{"formula": "CsCl-type ZrRu", "case": "+1.5% biaxial strain in the (001) plane", "xc": "PBE", "average volume per atom [A^3/atom]": 17.8, "observed": "unstrained ZrRu (Pm-3m): volume = 17.16 Å³/atom (diffraction)"}
{"formula": "LiCoSe2", "sg": "R-3m", "xc": "PBEsol", "remark": "without LO-TO splitting", "highest phonon wavenumber at q = 0 (without LO–TO splitting) [cm-1]": 271}